Calculated properties

Ni3Al2 (P4/mmm), +0.75% (001) biaxial strain by GGA-PBE → magnetic moment 0.02 μ_B/atom
VSe2, ultrathin sheet by DFT-LDA → magnetic moment 0.25 μ_B/atom
Ta4OsFe2Ir (R-3m), uniaxial [0001] strain of -1.2% by GGA-PBEsol → magnetic moment 0.43 μ_B/atom
V3Co2Ni2C7 (Cmcm) by GGA-PBE → magnetic moment 0.00 μ_B/atom
CrFeGa2 (P4/mmm), ε = +2.4% along [110], all other strain components zero by GGA-PBE → magnetic moment 0.00 μ_B/atom
Fe7Co (Pmmm) by revPBE (remark: doubtful) → magnetic moment 0.39 μ_B/atom
CaV4O9 (P4/n) by PBE+U → magnetic moment 0.29 μ_B/atom
NaTiSSe (Pmm2), +3% (001) biaxial strain by DFT-LDA → magnetic moment 0.22 μ_B/atom
RhCo3 (Cmmm), -0.8% (010) biaxial strain by revPBE → magnetic moment 1.46 μ_B/atom
MnFe2Ni9 (P-3m1), ε = +1.5% along [1-100], all other strain components zero by GGA-PBEsol → magnetic moment 1.19 μ_B/atom
RuNi6Al (P4/mmm), uniaxial [110] strain of +1.6% by GGA-PBE → magnetic moment 0.46 μ_B/atom
MnZnSe2 (C2/m), +2% (001) biaxial strain by DFT-LDA → magnetic moment 0.00 μ_B/atom
FeCoPdNi (Pmmm) by DFT-LDA → magnetic moment 1.36 μ_B/atom; vs observed: FeCoPdNi (alloy, Fm-3m): saturation moment per atom = 1.453 μB (50 K, isothermal magnetization)
MgMnO2 (P4/mmm), in the unit cell of MgFeO2 by GGA-PBEsol → magnetic moment 0.77 μ_B/atom
LaPrCl6 (P-6), +1.6% (0001) biaxial strain by r²SCAN → magnetic moment 0.25 μ_B/atom
Co2Cr2Nb2O9 (Cc) by r²SCAN → magnetic moment 0.93 μ_B/atom
Gd2SiCrO8 (I-4), in the unit cell of Gd2SiMoO8 by GGA-PBEsol → magnetic moment 1.17 μ_B/atom
MnFe2Co (C2/m), -3.6% uniaxial strain along [100] by GGA-PBE → magnetic moment 2.03 μ_B/atom
MoReSe4 (P-6m2) by vdW-DF-cx → magnetic moment 0.00 μ_B/atom
HgBa2Ca2Mn3O8 (P4/mmm) by GGA-PBEsol → magnetic moment 0.66 μ_B/atom
Sr3CoMnO6 (R-3c) by r²SCAN → magnetic moment 0.36 μ_B/atom
ZrMnSi (Pnma), AFM, alternating (010) planes by GGA-PBEsol → magnetic moment 0.00 μ_B/atom
A-type Pr2O3 (P-3m1), uniaxial [1-100] strain of -3% by GGA-PBE → magnetic moment 0.80 μ_B/atom
Ru3HgC (Pm-3m) by GGA-PBE (remark: doubtful) → magnetic moment 0.17 μ_B/atom
SbVSe4 (P-6m2), ε_biax = +2% in the (0001) plane, all other strains zero by DFT-LDA → magnetic moment 0.15 μ_B/atom
HfTiV2O8 (Imm2), +1.6% biaxial strain in the (001) plane, other dimensions held by DFT-LDA → magnetic moment 0.17 μ_B/atom
Fe4CoPdNi2 (P4/mmm) by GGA-PBE → magnetic moment 1.84 μ_B/atom
Gd3Pd2Si3 (Cmcm) by PBE+U → magnetic moment 0.00 μ_B/atom
Mn2AuZn (P4/mmm), uniaxial [110] strain of +2.25% by GGA-PBE (remark: not the ground state) → magnetic moment 1.89 μ_B/atom
HgCuC2O6 (R-3) by GGA-PBE → magnetic moment 0.10 μ_B/atom
GdScO3 (Pnma), +2% (001) biaxial strain by GGA-PBE → magnetic moment 1.40 μ_B/atom
MnO (P42/mmc) by HSE (remark: not the ground state) → magnetic moment 1.74 μ_B/atom